* trigonal BaSi2 (P-3m1): r2SCAN+D3(BJ) atomic volume 25.1 Å^3/atom; vs observed: volume 25.20 Å³/atom (diffraction)
* Y2GaAlC (P4/mmm, #123): WC N(E) within ~0.2 eV of EF 0.258 states/eV per atom